Within r²SCAN, Mo3Ag2Si5 (space group P4/nmm) is found to have an atomic volume of 14.5 Å³ per atom.

V₃CrRu₆Zn₂ (space group P3̄m1, trigonal) was studied in r²SCAN, where its atomic volume equals 13.2 Å³ per atom.

Sc₂MoN (space group Pmm2, orthorhombic) was studied in r²SCAN, where its atomic volume equals 15.4 Å³ per atom.

Within r²SCAN, SrYSnSb₃ (space group Cmcm, orthorhombic) is found to have an atomic volume of 33.1 Å³ per atom.

Hf₂Mo₂N (space group P4/mmm, tetragonal) was studied in r²SCAN, where its atomic volume equals 15.1 Å³ per atom.

CsInTe₂ (space group I4/mcm, tetragonal) was studied in r²SCAN+rVV10, where its atomic volume equals 38.8 Å³ per atom. Experiment gives CsInTe2 (C2/c) a volume of 42.56 Å³/atom (293 K, diffraction).

BaCu3NbO5 (space group P-1) was studied in r²SCAN, where its atomic volume equals 15.6 Å³ per atom.

Within r²SCAN+U, NiSnO₃ (space group R3̄, rhombohedral) is found to have an atomic volume of 11.2 Å³ per atom.

Within r²SCAN+U, LaMnHfO5 (space group Pbam) is found to have an atomic volume of 13.2 Å³ per atom.

BeGa₂Te₂ (space group I4̄m2, tetragonal) was studied in r²SCAN+rVV10, where its atomic volume equals 24.5 Å³ per atom.

Within r²SCAN+U, BaCr₂RuO₆ (space group C2/m, monoclinic) is found to have an atomic volume of 11.6 Å³ per atom.

ZnTi₂GeS₆ (space group I4₁/amd, tetragonal) was studied in r²SCAN+rVV10, where its atomic volume equals 19.5 Å³ per atom.

Within r²SCAN, Ba₂V₅As₅ (space group I4/m, tetragonal) is found to have an atomic volume of 23.0 Å³ per atom.

Na₄WO₅ (space group P1̄, triclinic) was studied in r²SCAN, where its atomic volume equals 11.9 Å³ per atom.

Within r²SCAN, Ba₂Ge₂Bi (space group P2₁/c, monoclinic) is found to have an atomic volume of 37.4 Å³ per atom.

Within r²SCAN+rVV10, Cu₄AuPO₄ (space group P1̄, triclinic) is found to have an atomic volume of 11.7 Å³ per atom.

Within r²SCAN, Mn4Si3 (space group P21/c) is found to have an atomic volume of 12.3 Å³ per atom.

ZrWTe₄ (space group C2/m, monoclinic) was studied in r²SCAN+rVV10, where its atomic volume equals 28.7 Å³ per atom.

Within r²SCAN, inverse Heusler Mn2CoSi (space group F-43m) is found to have an atomic volume of 11.2 Å³ per atom.

Within r²SCAN, Mn₄IrPd₃ (space group I4mm, tetragonal) is found to have an atomic volume of 14.6 Å³ per atom.

FeMoO3 (space group C2/m) was studied in r²SCAN+U, where its atomic volume equals 12.2 Å³ per atom.

AcAgCdSb₂ (space group P3m1, trigonal) was studied in r²SCAN+rVV10, where its atomic volume equals 29.8 Å³ per atom.

Within r²SCAN+U, Cr₃O₈ (space group P3̄, trigonal) is found to have an atomic volume of 13.9 Å³ per atom.

Within r²SCAN, ScZrVFe₃ (space group P6₃mc, hexagonal) is found to have an atomic volume of 15.2 Å³ per atom.

SrNi₄Si (space group Cccm, orthorhombic) was studied in r²SCAN, where its atomic volume equals 14.2 Å³ per atom.

Within r²SCANh, SrFeN2 (space group P21) is found to have an atomic volume of 14.7 Å³ per atom.

Within r²SCAN+rVV10, GeSiSe4 (space group Pc) is found to have an atomic volume of 26.0 Å³ per atom.

Within r²SCAN, GaHf₃N₅ (space group P2₁/m, monoclinic) is found to have an atomic volume of 12.6 Å³ per atom.

Ti₇Mn₈Ga (space group Pm3̄m, cubic) was studied in PBEsol, where its atomic volume equals 12.8 Å³ per atom.

Within r²SCAN+rVV10, Al₂VSe₄ (space group P3̄m1, trigonal) is found to have an atomic volume of 23.3 Å³ per atom.

Ni₃Fe₂SnO₈ (space group P2/m, monoclinic) was studied in r²SCAN+U, where its atomic volume equals 11.0 Å³ per atom.

Within r²SCAN, B46C13 (space group P1) is found to have an atomic volume of 7.1 Å³ per atom.